Simulation summary

| formula | space group | system | experimental value | method | remark | result |
|---|---|---|---|---|---|---|
| Co3Ni | R-3m | - | - | r2SCAN meta-GGA | - | net magnetic moment μ 1.51 Bohr magnetons per atom |
| PbGe3C2 | P3m1 | -1.5% (11-20) biaxial strain | - | r2SCAN meta-GGA | - | (11-20) out-of-plane strain 0.889 % |
| CoPt2Zn | P4mm | - | - | MACE-MPA-0 (machine-learned potential) | - | volume 14.1 Å^3/atom |
| SiO2 (silica) | P1 | - | volume = 14.74 Å³/atom (diffraction) | BKS (force field) | - | volume 17.6 Å^3/atom |
| CrSn2O6 | P4_2/mnm | - | - | HSE06 hybrid DFT | - | theoretical VBM–CBM gap 2.13 eV |
| AlB6N7 | R3 | - | - | HSE06 hybrid DFT | - | volume 9.6 Å^3/atom |
| CdV2O4 | Cmcm | - | CdV2O4 (I41/amd): ordered moment = 1.19 μB (powder, for V) | HSE06 hybrid DFT | not the ground state; doubtful: it relaxed to a cell whose proportions differ from the given one's by over 8% | highest spin magnetic moment among all atomic sites 1.645 Bohr magnetons |
| TaNb2Cr2N5 | Imm2 | under an applied pressure of 5 GPa | - | r²SCAN+rVV10 | - | density of states within about 0.2 eV of the Fermi energy 0.401 states/eV per atom; spin polarization near the Fermi level 1.72 %; highest spin magnetic moment among all atomic sites 2.546 Bohr magnetons |
| Hf2Co | I4/mcm | constrained to the Ta2Co lattice | - | r2SCAN meta-GGA | - | elastic stiffness coefficient c33 259.7 GPa; elastic stiffness coefficient c44 15.37 GPa; Poisson's ratio νH in the Hill approximation 0.452; longitudinal wave speed cL in a polycrystal 4.088 km/s; transverse acoustic velocity vT in polycrystalline form 1.207 km/s; ΘD (elastic) 165.1 K |
| Y3ScO6 | R-3 | +4.5% [0001] uniaxial strain | - | revTPSS | - | theoretical smallest valence-to-conduction band gap at the same k-point 4.407 eV |
| NpSn3 | P4/mmm | - | - | DFT (PBEsol) | - | net magnetic moment μ 0.00 Bohr magnetons per atom |
| hexaiodobenzene (C6I6) | - | - | - | optB88-vdW | - | hole conductivity effective mass (directional harmonic mean) 2.749 m_e |
| C10H6Cl2N2S2 | P-1 | under an applied pressure of 1 GPa | C10H6Cl2N2S2 (P-1) at ambient pressure: volume = 12.72 Å³/atom (153 K, diffraction) | r²SCAN+D3(BJ) | - | volume 11.6 Å^3/atom |
| AgCu2 | Cmcm | under +4.5% shear between [100] and [010] | - | HSE06 hybrid DFT | - | theoretical VBM–CBM gap 0.00 eV |
| Sc2O3 (scandium oxide) | C2/m | - | Sc2O3 (Ia-3): band gap = 5.7 eV | N12 | - | theoretical smallest valence-to-conduction band gap at the same k-point 3.804 eV |
| Ag2CdGeTe4 | I-42m | uniaxial ε_[100] = -4.5%, ε⊥ = 0 | - | r2SCAN meta-GGA | - | ⟨dNN⟩ 2.656 Å; d_min(Te–first shell) 2.597 Å; maximum distance from Te to its first-shell neighbors 2.827 Å |
| Pt2Ag | Cmmm | - | - | EAM (force field) | - | volume 15.1 Å^3/atom |
| CsOsF6 (cesium hexafluoroosmate(V)) | R-3m | - | - | HSE06 hybrid DFT | - | lattice parameter along the a axis 8.121 Å; unit-cell parameter c 8.214 Å; crystal density 4.641 g/cm3; ⟨dNN⟩ 2.052 Å; d_min(Os–first shell) 1.892 Å; maximum distance from Os to its first-shell neighbors 1.892 Å |
| UAsSb | P4/nmm | - | - | PBEsol+SOC | - | net magnetic moment μ 0.00 Bohr magnetons per atom |
| NiCu | C2 | - | - | WC | - | net magnetic moment μ 0.10 Bohr magnetons per atom |
| PdBiSn | R3m | - | - | r2SCAN meta-GGA | - | heat of formation -0.08 eV/atom |
| Sn3S4Se2 | - | two-dimensional crystal, isotropic in-plane strain of +1.5% | - | PBEsol+D3 | doubtful | electron band mass 0.36 m_e |
| VTe2 | P63mc | +2.25% biaxial strain in the (0001) plane | unstrained VTe2 (C2/m): volume = 24.47 Å³/atom (diffraction) | r²SCAN+rVV10 | doubtful | volume 26.8 Å^3/atom |
| WV2S2Se4 | P3m1 | spin polarization neglected | - | DFT-LDA | - | density of states within about 0.4 eV of the Fermi energy 0.544 states/eV per atom |
| LuOH | R-3m | - | - | GAM | doubtful | hole conductivity effective mass (directional harmonic mean) 0.845 m_e |
| InBN2 | R3m | - | - | DFT-LDA | doubtful | mean electronic dielectric constant ε∞ 7.851; n∞ (orientational average) 2.802 |
| Ba2AuP | R3m | - | - | N12 | - | softest optical mode frequency at q = 0 (negative if unstable) 48.04 cm⁻¹ |
| In4Ga3P5As2 | R3m | - | - | DFT (PBEsol) | - | heat of formation -0.03 eV/atom |
| PdCu2Al | P4/mmm | - | - | r2SCAN meta-GGA | - | density of states within about 0.2 eV of the Fermi energy 0.388 states/eV per atom; average vF 6.930 10⁵ m/s; GH 55.24 GPa; Young's modulus (Voigt–Reuss–Hill average) 148.7 GPa; elastic stiffness coefficient c11 201.0 GPa; elastic stiffness coefficient c12 163.9 GPa |
| NiGa2S4 | C2/m | -4.5% biaxial strain in the (001) plane | - | rev-vdW-DF2 | - | density of states within about 0.4 eV of the Fermi energy 0.290 states/eV per atom; highest spin magnetic moment among all atomic sites 0.866 Bohr magnetons; ΔE vs. the undeformed cell 38.17 meV/atom; avg. in-plane stress (+ = tension) -7.325 GPa |
| HfZr2S3Te3 | Cm | under an applied pressure of 1.5 GPa | - | TM | - | density of states within about 0.2 eV of the Fermi energy 0.170 states/eV per atom |
| NbRu5Ge4 | P4/mmm | - | - | PET-OMat-S (machine-learned potential) | - | K0 209 GPa |